Ti2PtAl3 (Cmmm)
functional: r²SCAN+SOC
cell volume per atom: 15 Å³/atom

B8 AlP, external pressure of 2 GPa
functional: OFR2
mean density of states in a window of roughly ±0.2 eV centred on EF: 0.149 states/eV per atom

Ba₄Ga₃Si₅ (P3m1)
functional: DFT (r2SCAN)
mean density of states in a window of roughly ±0.4 eV centred on EF: 0.384 states/eV per atom
highest Γ-point phonon frequency of the simulation cell: 389.7 cm⁻¹
mixing energy relative to BaSi₂ and BaGa₂ in the P3̄m1 structure: -41.44 meV per atom

Pb₂SnSe₂Te (P3m1)
functional: evGW0@r²SCAN
computed smallest direct gap: 0.532 eV

NaBeAs (P4/nmm)
functional: PBEsol+D3(BJ)
lowest optical phonon frequency at Γ (imaginary shown as negative): 105.0 cm⁻¹

wurtzite CdS (P6₃mc), ε_[11̄00] = -1.5%, uniaxial
functional: DFT (LDA)
cell volume per atom: 24 Å³/atom
experimental value: unstrained CdS (P63mc): volume = 25.12 Å³/atom (diffraction)

Na₂LiRhH₆ (P3̄m1)
functional: AM05
Debye temperature (elastic): 357.4 K

LiBaAlSb2 (I-4m2)
functional: DFT (r2SCAN)
computed smallest direct gap: 0.720 eV

Hf₃SiO₈ (P4̄3m)
functional: PET-OMAD-S (machine-learned potential)
shear modulus (VRH average): 103.4 GPa
Hill-averaged Young's modulus: 271.8 GPa
C11: 404.4 GPa
C12: 164.2 GPa
C44: 93.52 GPa
ν (Hill average): 0.315

Mg₂SiO₄ (P3̄m1), ε_[112̄0] = +2.4%, uniaxial
functional: DFT (r2SCAN)
lattice constant c: 4.765 angstrom
density: 3.164 g/cm^3
average nearest-neighbor distance ⟨dNN⟩: 1.766 angstrom
shortest bond length from O to its first coordination sphere: 1.615 angstrom
largest O–ligand distance in the first coordination shell: 1.656 angstrom
strain averaged over the two transverse directions: -0.587 %
experimental value: unstrained Mg2SiO4 (Pnma): density = 3.222 g/cm³ (300 K)

Zr₂Cu₂GeSiSb₂ (P4̄m2)
functional: OFR2
mean density of states in a window of roughly ±0.2 eV centred on EF: 0.204 states/eV per atom

AgIn (Pmma)
functional: DFT (PBEsol)
E_form: 0.0 eV per atom

SiGeO4 (I41/a)
functional: rVV10
cell volume per atom: 11 Å³/atom

D019 AlZr₃
functional: DFT (PBEsol)
E_form: -0.3 eV per atom

HfSnPt2Se8 (P2/m)
functional: TASK
computed smallest direct gap: 1.252 eV

Pb8S3SeTe4 (R-3m)
functional: hybrid DFT (HSE06)
electron band mass: 0.15 mₑ